Simulation summary

Within DFT-r2SCAN, FeNi6Rh (Fmmm) is found to have a computed bandgap energy of 0.00 eV.
Within HSE06+D3(BJ), C2MgN2Se2 (P21/c) is found to have a computed bandgap energy of 3.97 eV.
CrRuCo4Al2 (R-3m) was studied in PBEsol+DMFT, where its computed bandgap energy equals 0.00 eV.
Within DFT-HSE06, Cd3Ga3Ge2Pt (P-62m) is found to have a computed bandgap energy of 0.00 eV.
MoPdSi (Pnma) was studied in HSE03, where its computed bandgap energy equals 0.00 eV.
ScAuTe2 (R-3m) (on the lattice of ScInTe2) was studied in HISS (remark: doubtful), where its computed bandgap energy equals 0.31 eV.
Within DFT-HSE06, GaMgZn2 (Pmma) (-2% axial strain in the [001] direction) is found to have a computed bandgap energy of 0.00 eV.
C5H11NO5 (Cc) was studied in r2SCAN+D3(BJ)-ATM, where its computed bandgap energy equals 5.66 eV.
Within DFT-HSE06, AlMoW6 (P4/mmm) is found to have a computed bandgap energy of 0.00 eV.
Within DFT-HSE06, CdHfMgO4 (Imma) is found to have a computed bandgap energy of 4.31 eV.
O4Pb2Zr (I4/mmm) was studied in DFT-HSE06, where its computed bandgap energy equals 2.81 eV.
vacancy-ordered double perovskite Cl6Rb2Sn was studied in HSE06@PBE, where its computed bandgap energy equals 3.87 eV. Experimentally, it has an optical gap of 4.42 eV (powder, diffuse reflectance).